Calculated properties

## D022 TaAl3 (space group I4/mmm)
GGA-PBEsol results
density: 6.978 g/cm³
mean distance to the nearest neighbour: 2.708 Å
lattice constant a: 3.829 Å
lattice constant c: 8.500 Å
mean distance from the Al site to its 12 nearest neighbours: 2.810 Å
experiment: density 7.02 g/cm³ (298 K), a = 3.842, c = 8.553 Å (D022)

## fcc Li
r²SCAN results
elastic constant C44: 10.87 GPa
Drude plasma energy (mean over directions): 6.901 eV
resistivity times mean free path, ρλ (mean over directions): 9.602 10⁻¹⁶ Ω m²
Poisson's ratio (Hill average): 0.318
experiment: Li (Im-3m): plasma energy 6.4 eV (Drude fit to optical data); Li (bcc, Im-3m): Poisson's ratio 0.362 (298 K, annealed)

## Ruddlesden-Popper Ba<sub>2</sub>SnO<sub>4</sub> (space group I4/mmm), under uniaxial strain of +1.6% in the [001] direction
PET-OMat-S (machine-learned potential) results
energy relative to the unstrained cell: 1.811 meV/atom
uniaxial stress, positive in tension: 2.063 GPa

## wurtzite CdS (space group P6<sub>3</sub>mc), ε<sub>biax</sub> = +1.5% in the (0001) plane
PET-OMat-S (machine-learned potential) results
mean lattice thermal conductivity at 300 K: 14.84 W/(m K)
lattice thermal conductivity across the c axis at 300 K: 14.63 W/(m K)
lattice thermal conductivity along the c axis at 300 K: 15.23 W/(m K)
mean lattice thermal conductivity at 300 K with a single isotope of each element: 15.43 W/(m K)
experiment: unstrained CdS (P63mc): thermal conductivity 0.16 W/(cm K), or 16 W/(m K) (283 K), thermal conductivity 20 W/(m K) (along c, 300 K); unstrained CdS (greenockite, P63mc): thermal conductivity 14 W/(m K) (in the basal plane)